PN2F5 [Immm] | r2SCAN+D3(BJ) | volume: 14.7 Å³ per atom
Li2AgAs [P63/mmc] | r2SCAN+SOC | volume: 17.0 Å³ per atom
In3Ga2B2Bi7 [R3m] | r2SCAN | density of states within about 0.4 eV of the Fermi level: 0.186 states/eV per atom
wurtzite ZnO [P63mc] | r2SCAN | lowest optical phonon at the zone centre (negative if imaginary): 92.10 cm⁻¹
Rb2SnH6 [P-3m1] | LDA | theoretical band gap: 0.72 eV
PSeBr [R3m] | rev-vdW-DF2 | lowest optical phonon at the zone centre (negative if imaginary): 100.0 cm⁻¹
YCo3B2 [P6/mmm], P = 10 GPa | r2SCAN (remark: without LO-TO splitting) | top optical phonon: 652 cm⁻¹
palmierite-type Ba3Nb2O8 | r2SCAN | volume: 17.4 Å³ per atom [experiment: volume = 17.29 Å³/atom (diffraction)]
AgCu2GaO4 [I-42m] | HSE06 | theoretical band gap: 2.00 eV
CaIrGaZn [R3m] | PBEsol | lowest optical phonon at the zone centre (negative if imaginary): 97.62 cm⁻¹ | resistivity from phonons at 300 K (in the basal plane): 22.16 μΩ cm | resistivity from phonons at 300 K (along c): 129.1 μΩ cm | electron-phonon coupling constant λ: 0.596 | electrons' mean free path at 300 K: 4.834 nm
Y3GeC [Pm-3m] | HISS | volume: 22.1 Å³ per atom
NaBa4CuC2O10 [I-42m], P = 6 GPa | r2SCAN | static permittivity: 11.9